DFT results

When Cs2BiSbO4 (C2) (C2-ordered, unlike-pair fraction 33%) is calculated with GGA-PBEsol, the average volume per atom is 23.7 A^3/atom.
When MnPO4 (Cmcm) (+2% biaxial strain in the (001) plane) is calculated with SevenNet-0 (machine-learned potential), the average volume per atom is 11.6 A^3/atom.
When Hf2Nb2VC5 (R3m) is calculated with GGA-PBEsol, the average volume per atom is 11.0 A^3/atom.
When valentinite (Sb2O3) ((001) biaxial strain, ε = +4.5%) is calculated with GGA-PBEsol, the average volume per atom is 17.6 A^3/atom. In the lab, unstrained Sb2O3 (Pccn) shows a volume of 16.56 Å³/atom (diffraction).
We ran LDA on In3Ga2Sb5 (R3m) ((0001) biaxial strain, ε = -3%) and found that its average volume per atom is 30.1 A^3/atom.
When Fe3Pd (Pm-3m) is calculated with LDA (remark: not the ground state; doubtful), the average volume per atom is 11.2 A^3/atom.
When 3R-MoS2 (R3m) is calculated with PBE+D3(BJ), the average volume per atom is 17.2 A^3/atom. In experiments on MoS2 (R3m), the volume is 17.68 Å³/atom (diffraction).
We ran PBE+U on CsRb2Fe3F9 (P63/mmc) and found that its average volume per atom is 16.3 A^3/atom.